Computed values

Compound & Space group & Case & Functional & Remark & Result & expt. \\
\hline
Rb4GaBr5 & I4 & on the lattice of K4GaBr5 & HSE06 hybrid DFT & - & theoretical minimum direct band gap 4.246 eV & - \\
LaNi2Si & R-3m & - & MACE-MPA-0 (machine-learned potential) & without LO-TO splitting & highest-frequency Γ mode without LO–TO splitting 348 cm^-1 & - \\
Ba$_{5}$SrZrO$_{8}$ & Immm & - & r2SCAN+D3(BJ) & - & theoretical band gap E$_{g}$ 3.1 eV & - \\
Fe$_{2}$Si (diiron silicide) & P$\bar{3}$m1 & +1% (0001) biaxial strain, out-of-plane dimension fixed & DFT (PBEsol) & - & magnetic moment per atom 0.7 μ_B/atom & - \\
Ba$_{2}$NF & R$\bar{3}$m & - & DFT (PBEsol) & doubtful & ε$_{∞}$ (isotropic average) 5.353; directionally averaged long-wavelength refractive index 2.314 & - \\
Au2WS4 & I-42m & - & DFT-LDA & - & electron effective mass 0.32 m₀ & - \\
Na$_{2}$LiWO$_{3}$F$_{3}$ & R3 & - & r2SCAN meta-GGA & - & ε$_{∞}$ (isotropic average) 2.472; directionally averaged long-wavelength refractive index 1.572; birefringence Δn (n$_{e}$ − n$_{o}$) -0.105 & - \\
Sc$_{2}$SeP & R$\bar{3}$m & - & r2SCAN meta-GGA & - & mean atomic volume 20 Å³/atom & - \\
dolomite-type SrMgC$_{2}$O$_{6}$ & - & (0001) biaxial strain, ε = -1% & r2SCAN meta-GGA & - & energy relative to the unstrained structure 1.404 meV atom⁻¹; average in-plane stress (tensile positive) -1.967 GPa & - \\
B20 RuGe & P213 & -0.5% uniaxial strain along [110] & DFT (PBEsol) & without LO-TO splitting & highest-frequency Γ mode without LO–TO splitting 302 cm^-1 & - \\
ordered Ca$_{2}$SnTe$_{0.5}$Se$_{2.5}$ & C2/m & - & r2SCAN meta-GGA & - & direction-averaged hole mass m$_{h}$ (harmonic mean) 0.357 m₀; alloy formation enthalpy from the P$\bar{3}$m1 parent compounds Ca$_{2}$SnTe$_{3}$ and Ca$_{2}$SnSe$_{3}$ 25.41 meV atom⁻¹ & - \\
Cs$_{3}$AgAuI & I4/mmm & - & DFT-LDA & doubtful: it includes the strain energy of another functional's geometry & ΔE$_{f}$ -0.6 eV/atom & - \\
LaFe$_{2}$Si & C2/m & - & r2SCAN+rVV10 & - & density of states within about 0.4 eV of the Fermi energy 0.741 states/eV per atom; spin polarization near the Fermi level -18.29 %; largest single-site spin moment (m$_{max}$) 2.139 μB & - \\
CsAgO2 & C2/c & - & HSE06 hybrid DFT & without LO-TO splitting & highest-frequency Γ mode without LO–TO splitting 611 cm^-1 & - \\
La4PAsSb2 & P2/m & - & HSE06 hybrid DFT & - & density of states within about 0.2 eV of the Fermi energy 0.058 states/eV per atom; VRH shear modulus G 39.31 GPa; Hill-averaged Young's modulus 97.80 GPa; Poisson's ratio (Hill) 0.244; longitudinal acoustic velocity (polycrystalline average) 4.417 km/s; polycrystalline transverse sound velocity 2.570 km/s & - \\
AgCdCl$_{3}$ & C2/m & - & r2SCAN meta-GGA & - & ΔE$_{f}$ -1.1 eV/atom & - \\
Ga$_{4}$NAs$_{3}$ & Pmm2 & - & PET-MAD-S 1.6 (machine-learned potential) & without LO-TO splitting & highest-frequency Γ mode without LO–TO splitting 534 cm^-1 & - \\
Sc$_{2}$SeTe$_{2}$ & R$\bar{3}$m & +0.75% [1$\bar{1}$00]/[11$\bar{2}$0] shear strain & r2SCAN+rVV10 & - & lowest optical-branch frequency at the BZ center (negative for an imaginary mode) 54.15 cm^-1 & - \\
IrO$_{3}$ (iridium trioxide) & R$\bar{3}$c & - & HSE06 hybrid DFT & - & density of states within about 0.4 eV of the Fermi energy 0.331 states/eV per atom & - \\
InNbF$_{6}$ & Fm$\bar{3}$m & - & HSE06 hybrid DFT & - & a 9.421 Å; density 2.555 g/cm3; average nearest-neighbor distance 2.012 Å & - \\
PSeCl & P3m1 & - & MS0 & - & electron effective mass 0.31 m₀ & - \\
Cs$_{2}$ZrSe$_{3}$ & Cmcm & - & HSE06 hybrid DFT & - & ΔE$_{f}$ -1.6 eV/atom & - \\
LuScGe$_{2}$O$_{7}$ & C2 & - & r2SCAN+rVV10 & - & mean atomic volume 13 Å³/atom & - \\
Ba$_{2}$SbZnN & P4/mmm & - & HISS & - & theoretical band gap E$_{g}$ 0.0 eV & - \\
TaNbAu$_{3}$ & Cmcm & - & PET-OMAD-S (machine-learned potential) & - & lowest optical-branch frequency at the BZ center (negative for an imaginary mode) 62.78 cm^-1 & - \\
ordered In$_{0.5}$Al$_{0.5}$N & R$\bar{3}$m & at a pressure of 6 GPa & TASK & - & theoretical minimum direct band gap 3.730 eV & In0.5Al0.5N (alloy, wurtzite, P63mc): optical gap = 2.56 eV (film, sputtered on sapphire, degenerate n-type 10^20-10^21 cm-3, Burstein-Moss shifted) \\
InGa$_{3}$Al$_{3}$Sb$_{7}$ & R3m & - & AM05 & doubtful: it includes the strain energy of another functional's geometry & ΔE$_{f}$ -0.1 eV/atom & - \\
W$_{4}$AlGe & I422 & - & DFT-LDA & doubtful: it includes the strain energy of another functional's geometry & ΔE$_{f}$ 0.2 eV/atom & - \\
RuCoNiAl$_{3}$ & P4mm & - & r2SCAN meta-GGA & - & theoretical band gap E$_{g}$ 0.0 eV & - \\
Li3CeBi2 & P-3m1 & -1.5% biaxial strain in the (10-10) plane & DFT (PBEsol) & - & mean atomic volume 23 Å³/atom & unstrained Li3CeBi2 (P-3m1): volume = 23.63 Å³/atom (200 K, diffraction) \\
CaSc$_{2}$Au$_{3}$ & P4/mmm & - & WC & - & mean atomic volume 20 Å³/atom & - \\
ordered AlSb$_{0.4}$As$_{0.6}$ & Cm & - & PET-OMAD-S (machine-learned potential) & - & Debye temperature from elastic constants 325.8 K & - \\